r2SCAN gives monoclinic NaOsO3 (P2_1/m) a largest atomic moment of 0.75 μB, a magnetisation of 0.00 T and a lead of parallel spins over the best other order of -130 meV per magnetic atom. As measured, NaOsO3 (perovskite, Pnma) has an ordered moment of 1 μB (for Os). r2SCAN predicts that cubic Fe8Ru3Ir5 (Pm-3m) has a largest atomic moment of 3.33 μB, a magnetisation of 0.00 T, a size of the spin polarisation at Fermi level of 0.0 % and a lead of parallel spins over the best other order of -55 meV per magnetic atom. r2SCAN gives tetragonal Ni4PdPt (P4/mmm) a largest atomic moment of 0.93 μB, a magnetisation of 0.64 T and a size of the spin polarisation at Fermi level of 75 %. PBE predicts that tetragonal Rh2CoSn (I4/mmm) has a largest atomic moment of 1.82 μB, a magnetisation of 0.45 T, a size of the spin polarisation at Fermi level of 59 % and a lead of parallel spins over the best other order of 82 meV per magnetic atom. In experiments on it, the saturation moment per atom is 0.61 μB. r2SCAN predicts that tetragonal LaYSi2 (I4_1md) has a largest atomic moment of 0.09 μB, a magnetisation of 0.06 T, a size of the spin polarisation at Fermi level of 12 % and a lead of parallel spins over the best other order of 6 meV per magnetic atom. r²SCAN+U predicts that rhombohedral Sr2MnMoO6 (R-3) has a largest atomic moment of 4.15 μB, a magnetisation of 0.00 T and a lead of parallel spins over the best other order of -15 meV per magnetic atom. Experiment gives Sr2MnMoO6 (P21/c) an ordered moment of 4.17 μB (for Mn, 1.8 K, neutron powder diffraction). r²SCAN+rVV10 predicts that CrSCl (Imma) (remark: the magnetic order is undecided) has a largest atomic moment of 2.59 μB, a magnetisation of 0.00 T and a lead of parallel spins over the best other order of -1 meV per magnetic atom. r²SCAN+U+rVV10 gives Cs2NiMnCl6 (P4/mmm) a largest atomic moment of 4.44 μB, a magnetisation of 0.00 T and a lead of parallel spins over the best other order of -77 meV per magnetic atom. PBE predicts that tetragonal KRh2S2 (I4/mmm) has a largest atomic moment of 0.43 μB, a magnetisation of 0.13 T, a size of the spin polarisation at Fermi level of 34 % and a lead of parallel spins over the best other order of 0.0 meV per magnetic atom. r2SCAN gives trigonal Mg2Ni3Ga (P-3m1) a largest atomic moment of 0.33 μB, a magnetisation of 0.13 T, a size of the spin polarisation at Fermi level of 36 % and a lead of parallel spins over the best other order of 3 meV per magnetic atom. r2SCAN predicts that monoclinic K5NiOTe2 (P2_1) has a largest atomic moment of 0.79 μB and a magnetisation of 0.00 T. r2SCAN predicts that monoclinic CoRhO(PO4) (C2/c) has a largest atomic moment of 2.51 μB, a magnetisation of 0.00 T and a lead of parallel spins over the best other order of -28 meV per magnetic atom. r²SCAN+U predicts that CrTaO4 (P21/c) has a largest atomic moment of 2.46 μB, a magnetisation of 0.00 T and a lead of parallel spins over the best other order of -3.2 meV per magnetic atom. r²SCAN+rVV10 predicts that orthorhombic Rb2Mn3Te4 (C222) has a largest atomic moment of 4.31 μB, a magnetisation of 0.20 T and a lead of parallel spins over the best other order of -241 meV per magnetic atom. r²SCAN+U predicts that Bi4NiCoO8 (P-1) (remark: the magnetic order is undecided) has a largest atomic moment of 2.52 μB, a magnetisation of 0.00 T and a lead of parallel spins over the best other order of -63.6 meV per magnetic atom. r²SCAN+U gives monoclinic Mg3Fe2O5 (Cm) (remark: the magnetic order is undecided) a largest atomic moment of 3.58 μB, a magnetisation of 0.06 T, a size of the spin polarisation at Fermi level of 82 % and a lead of parallel spins over the best other order of -43 meV per magnetic atom. r²SCAN+rVV10 gives orthorhombic CoMnS2 (Pmc2_1) a largest atomic moment of 4.05 μB, a magnetisation of 0.30 T and a lead of parallel spins over the best other order of -229.6 meV per magnetic atom. r²SCAN+U gives tetragonal LiMnF4 (I4_1md) a largest atomic moment of 3.29 μB, a magnetisation of 0.70 T and a lead of parallel spins over the best other order of 3.2 meV per magnetic atom. r2SCAN predicts that Mn2AsF (P-6m2) has a largest atomic moment of 4.11 μB, a magnetisation of 0.00 T, a size of the spin polarisation at Fermi level of 0.0 % and a lead of parallel spins over the best other order of -128 meV per magnetic atom. r2SCAN gives monoclinic K2AgF6 (C2/m) a largest atomic moment of 0.37 μB, a magnetisation of 0.00 T and a lead of parallel spins over the best other order of -3 meV per magnetic atom. r²SCAN+U gives triclinic KMn5O10 (P-1) a largest atomic moment of 3.35 μB, a magnetisation of 0.00 T and a lead of parallel spins over the best other order of -4 meV per magnetic atom. r2SCAN predicts that orthorhombic UIrGe2 (Immm) has a largest atomic moment of 2.44 μB, a magnetisation of 0.00 T, a size of the spin polarisation at Fermi level of 0.0 % and a lead of parallel spins over the best other order of -42 meV per magnetic atom. r2SCAN gives cubic ZrMnIr2 (Fm-3m) a largest atomic moment of 4.10 μB, a magnetisation of 0.90 T, a size of the spin polarisation at Fermi level of 68 % and a lead of parallel spins over the best other order of 66 meV per magnetic atom. r2SCAN gives Np2Pt3Si4 (P21/c) (remark: the magnetic order is undecided) a largest atomic moment of 3.65 μB, a magnetisation of 0.59 T, a size of the spin polarisation at Fermi level of 29 % and a lead of parallel spins over the best other order of 4 meV per magnetic atom.